Compound & Symmetry & System & Theory & Remark & Transverse speed of sound in a polycrystal [km/s] & Elastic Debye temperature [K] & experimental value \\
\hline
LiAgCl$_{2}$ & Pmn2$_{1}$ & - & PBEsol & - & 1.180 & 140.9 & - \\
Ge$_{2}$Sc$_{2}$SeTe$_{4}$ & Cm & - & PBEsol & - & 2.264 & 249.1 & - \\
Al$_{6}$PAs$_{3}$Sb$_{2}$ & P3m1 & - & PBE & - & 3.099 & 350.0 & - \\
hafnium(III) nitride (HfN) & P6$_{3}$/mmc & - & PBEsol & - & 3.567 & 522.8 & HfN (B1, Fm-3m): Debye temperature = 421 K (calorimetric, computed per mole of metal atoms only, low-temperature specific heat) \\
InAl$_{5}$P$_{6}$ & P3m1 & - & PBEsol & - & 3.893 & 466.3 & - \\
α-PbO2-type germanium(IV) oxide & Pbcn & - & r2SCAN & - & 4.840 & 766.6 & GeO2 (amorphous): Debye temperature = 309 K (low-temperature limit); GeO2 (rutile, P42/mnm): transverse speed of sound = 4.85 km/s (polycrystal) \\
Cu$_{2}$HgSiTe$_{4}$ & Ama2 & - & PET-OMat-S+D3(BJ) (machine-learned potential) & - & 1.710 & 189.4 & - \\
zirconium(IV) selenide (ZrSe$_{2}$) & Pca2$_{1}$ & - & r²SCAN+D3(BJ) & - & 2.490 & 291.4 & - \\
ThAu & Cmcm & on the lattice of ThRh & r2SCAN & - & 1.175 & 139.4 & - \\
GeMgO$_{2}$ & P2$_{1}$/m & - & PBE+D3(BJ) & - & 2.620 & 364.4 & - \\
TaRuIrCo & Pmmm & - & PBEsol & - & 3.163 & 439.5 & - \\
BaPd2P2 & I4/mmm & started as I4/mmm & PBEsol & - & 2.632 & 331.9 & - \\
Cs$_{4}$F$_{2}$ICl & P4/mbm & - & SevenNet-l3i5 (machine-learned potential) & - & 1.019 & 100.6 & - \\
spinel manganese gallium oxide & - & - & PBEsol & - & 3.329 & 505.0 & - \\
diamond-cubic germanium & Fd$\bar{3}$m & - & PW91 & - & 2.897 & 330.0 & transverse speed of sound = 3.2 km/s (cubic), Debye temperature = 374 K (diamond, 300 K) \\
B3AlN2P2 & P3m1 & - & PBEsol & - & 6.528 & 1001 & - \\
fcc titanium & - & - & LDA & doubtful & 2.470 & 328.9 & Ti (P63/mmc): transverse speed of sound = 3.1 km/s; Ti (α, P63/mmc): Debye temperature = 420 K (calorimetric) \\
Ga$_{3}$PAsSb & Imm2 & - & PBEsol & - & 2.802 & 322.9 & - \\
WO3 & P4/nmm & - & PBE & - & 3.679 & 500.9 & WO3 (phase not stated): Debye temperature = 380 K (1 to 55 K, calorimetric, heat capacity) \\
β-strontium disilicide & I4$_{1}$/amd & - & PBE & - & 3.286 & 381.2 & SrSi2 (P4332): Debye temperature = 380 K (polycrystal, from elastic constants, quoted from Hashimoto et al.) \\
NaO$_{3}$Cl & P2$_{1}$/m & - & PBEsol+D3 & - & 2.503 & 352.6 & NaO3Cl (P213): Debye temperature = 237 K (from elastic constants, ClO3 counted as one unit); NaO3Cl (cubic, P213): transverse speed of sound = 2.358 km/s (298 K, Hill average of single-crystal constants, ultrasonic pulse) \\
C40 chromium disilicide & - & - & PBEsol & - & 5.692 & 825.6 & Debye temperature = 793 K (single crystal, from elastic constants, from the single-crystal elastic constants of Nakamura) \\
Ga$_{5}$P$_{4}$As & R3m & - & PBEsol & - & 3.398 & 409.3 & - \\
elemental silicon (Si) & Ia$\bar{3}$ & - & PET-OMAD-S (machine-learned potential) & - & 3.866 & 490.9 & Debye temperature = 517 K (polycrystal, calorimetric, low-temperature heat capacity); Si (Fd-3m): transverse speed of sound = 5.4 km/s \\
MgAg$_{2}$ & Immm & - & PET-OMat-S (machine-learned potential) & doubtful & 1.488 & 190.6 & - \\
Al$_{3}$As$_{2}$Sb & Imm2 & - & PBEsol & - & 3.000 & 340.3 & - \\
GeZrO$_{4}$ & Cmmm & - & PBEsol & - & 4.348 & 646.6 & - \\
ScGa$_{2}$Al$_{2}$N$_{5}$ & P$\bar{1}$ & - & PET-OMat-S+D3(BJ) (machine-learned potential) & - & 5.183 & 810.2 & - \\
MgNiO$_{2}$ & P$\bar{3}$m1 & - & rigid-ion Morse (force field) & - & 4.602 & 721.9 & - \\
CuAl$_{3}$ & C2/m & - & LDA & - & 3.123 & 429.7 & - \\
2H-aluminium nitride & - & - & r2SCAN & - & 6.394 & 967.5 & transverse speed of sound = 6.396 km/s (single crystal, average of measured single-crystal elastic constants), Debye temperature = 1150 K (wurtzite) \\
ZnSiO3 & Pnma & - & PBE & - & 5.013 & 809.4 & - \\